Q: What does DFT-PBE give for Tl4V2O7 (P-3m1)?
A: The calculated smallest direct gap is 2.624 eV.

Task: estimate the PBE+D3(BJ) result for RbBiSe2 (R-3m).
Answer: calculated smallest direct gap 1.440 eV

Q: What does DFT (r2SCAN) give for MgZnSc4O8 (F-43m) ([001] axis strained uniaxially by +1.2%)?
A: The calculated smallest direct gap is 4.166 eV.

Q: What does hybrid DFT (HSE06) give for a sheet of WS2 (+4% biaxial strain in its plane)?
A: The calculated smallest direct gap is 1.865 eV.

Task: estimate the GW (G0W0 from PBEsol) result for GaBP2 (P-4m2).
Answer: calculated smallest direct gap 1.416 eV

Task: estimate the HSE06@PBE result for cubic ZnS (under biaxial strain of +1.5% in the (001) plane).
Answer: calculated smallest direct gap 3.264 eV
As measured, unstrained ZnS (β, F-43m) has a band gap of 3.6 eV (0 K).

Q: What does HSE06@PBE give for w-BN (P6_3mc)?
A: The calculated smallest direct gap is 9.927 eV.
Measurements on BN (hexagonal (layered), P63/mmc) find a smallest direct gap of 6.42 eV (film, 300 K, photocurrent excitation spectroscopy).

Q: What does r2SCAN+rVV10 give for BaPbTi2O6 (P4mm) (remark: doubtful: it relaxed to a cell whose proportions differ from the given one's by over 8%)?
A: The calculated smallest direct gap is 2.456 eV.

Q: What does HSE06@PBE give for CaSrSn2O6 (P4/mmm) (P = 12 GPa)?
A: The calculated smallest direct gap is 4.378 eV.

Q: What does optB88-vdW give for Mo2SeTe3 (P3m1)?
A: The calculated smallest direct gap is 0.784 eV.

Q: What does HSE06@PBE give for RuO4 (C2/c)?
A: The calculated smallest direct gap is 3.773 eV.

Task: estimate the DFT (r2SCAN) result for 3R-AgRhO2.
Answer: calculated smallest direct gap 1.112 eV

Task: estimate the r2SCAN+D3(BJ) result for InBNP (R3m).
Answer: calculated smallest direct gap 0.316 eV

Task: estimate the r2SCAN+D3(BJ) result for a freestanding sheet of GaS (using the GaSe cell parameters).
Answer: calculated smallest direct gap 2.118 eV

Q: What does GW (G0W0 from PBE) give for wurtzite GaAs (P63mc) (-0.75% uniaxial strain along [11-20])?
A: The calculated smallest direct gap is 1.345 eV.
When unstrained GaAs (zincblende, F-43m) is measured, the band gap is 1.4 eV.

Q: What does hybrid DFT (HSE06) give for HfZr2TiO8 (P-4m2)?
A: The calculated smallest direct gap is 3.790 eV.